[GGA-PBE] MgZn4O5 [Cm], -3.6% (100) biaxial strain, out-of-plane dimension fixed: average nearest-neighbor distance = 1.946 Å, shortest Zn nearest-neighbour distance = 1.953 Å, longest Zn bond length in the first coordination shell = 1.963 Å
[GGA-PBEsol] Co11Pd3 [P3m1], +1.2% biaxial strain in the (0001) plane: volume per atom = 11.7 Å³/atom
[GGA-PBE] B2 WMo [Pm-3m], started as P4/mmm: density of electronic states g(E) within roughly 0.2 eV on either side of the Fermi level = 0.521 states/eV per atom
[GGA-PBEsol] LuScO3 [R3m], uniaxially strained by +3% along [0001], zero transverse strain: average nearest-neighbor distance = 2.094 Å, shortest O nearest-neighbour distance = 2.012 Å, longest O bond length in the first coordination shell = 2.307 Å
[CHGNet 0.3.0+D3(BJ) (machine-learned potential)] AuHO [Aem2], -2.4% (100) biaxial strain, out-of-plane dimension fixed: E_strain = 4.935 meV/atom, avg. in-plane stress (+ = tension) = -3.025 GPa
[DFT-LDA] CrMoC2 [R-3m], +2% isotropic strain within the (0001) plane: density of electronic states g(E) within roughly 0.2 eV on either side of the Fermi level = 0.625 states/eV per atom, mean Fermi velocity ⟨v_F⟩ = 3.379 10⁵ m/s, spin polarization near E_F = 24.32 %, largest local magnetic moment (spin contribution) = 1.552 Bohr magnetons
[GGA-PBE] PdNiGeSi [Pmn2_1], shear strain of +1.5% between the [100] and [010] directions: density of electronic states g(E) within roughly 0.2 eV on either side of the Fermi level = 0.280 states/eV per atom, E_strain = 0.829 meV/atom, τ_shear = 1.240 GPa
[r2SCAN meta-GGA] LuOs3B2 [P6/mmm], -1.6% biaxial strain in the (10-10) plane: density of electronic states g(E) within roughly 0.2 eV on either side of the Fermi level = 0.497 states/eV per atom, E_strain = 9.924 meV/atom, avg. in-plane stress (+ = tension) = -7.615 GPa
[GGA-PBE] TiTa2NbC4 [Cmmm]: volume per atom = 10.9 Å³/atom
[GGA-PBE] TiSi3Ge4 [P-43m]: formation energy per atom = 0.23 eV per atom
[GGA-PBEsol] AsP, sheet, -0.75% biaxial strain in its plane: E_vac − E_CBM = 4.01 eV
[r2SCAN+rVV10] WSeS [P-6m2]: calculated minimum direct energy gap = 1.650 eV [expt.: WSeS (alloy, P63/mmc): optical gap = 1.77 eV (1 layer, micro-photoluminescence peak)]
[HSE06@PBE] Al2PSb [P3m1]: calculated VBM–CBM gap = 0.80 eV
[GGA-PBEsol] NdFeNi4 [P-6m2], 12 GPa: volume per atom = 12.5 Å³/atom
[r2SCAN meta-GGA] LaInNi2O6 [R3]: density of electronic states g(E) within roughly 0.2 eV on either side of the Fermi level = 0.096 states/eV per atom, spin polarization near E_F = 100 %, largest local magnetic moment (spin contribution) = 1.033 Bohr magnetons
[GGA-PBEsol] Pb3ZrTi2O9 [P4mm], +3% isotropic strain within the (001) plane: volume per atom = 13.4 Å³/atom
[PET-OMat-S (machine-learned potential)] In2Ga3As3Bi2 [R3m]: lowest zone-centre optic mode frequency (negative when imaginary) = 12.78 cm⁻¹
[GFN1-xTB (tight binding)] SnGe4Si7 [Cm]: B_0 = 78 GPa
[PBE+D3(BJ)] MgGeN2 [P3m1], -0.75% isotropic strain within the (0001) plane (remark: without LO-TO splitting): highest Γ-point phonon frequency = 817 cm⁻¹
[GFN1-xTB (tight binding)] Ti4CN3 [C2/m]: volume per atom = 9.4 Å³/atom
[GGA-PBE] tetragonal ZrO2, -1.2% isotropic strain within the (001) plane: unit cell dimension a = 3.568 Å, c-axis lattice parameter = 5.295 Å, calculated density = 6.073 g/cm³, average nearest-neighbor distance = 2.059 Å, shortest Zr nearest-neighbour distance = 2.059 Å, longest Zr bond length in the first coordination shell = 2.059 Å [expt.: unstrained ZrO2 (tetragonal, P42/nmc): a = 5.11 Å (face-centred fluorite-type cell), density = 6.1 g/cm³ (high-temperature form)]
[MEAM (force field)] Mn3Fe5 [Cmm2]: lowest zone-centre optic mode frequency (negative when imaginary) = 39.89 cm⁻¹
[GGA-PBEsol] Zr2N [P4_2/mnm], +2.4% strain applied along the [001] axis: density of electronic states g(E) within roughly 0.2 eV on either side of the Fermi level = 0.524 states/eV per atom, E_strain = 8.730 meV/atom, uniaxial stress (tension positive) = 7.357 GPa
[PET-OMat-S (machine-learned potential)] TiSSe, sheet: lowest zone-centre optic mode frequency (negative when imaginary) = 74.16 cm⁻¹